Computed values

cubic sodium bromide (space group F-43m) was studied in PBE, where its calculated band gap equals 4.14 eV. In the lab, NaBr (Fm-3m) shows an optical gap of 6.7 eV (lowest absorption peak). tetragonal ordered Mg0.8Zn0.2O (space group I4/m) was studied in PBE+D3(BJ), where its mean atomic volume equals 9.7 Å³/atom.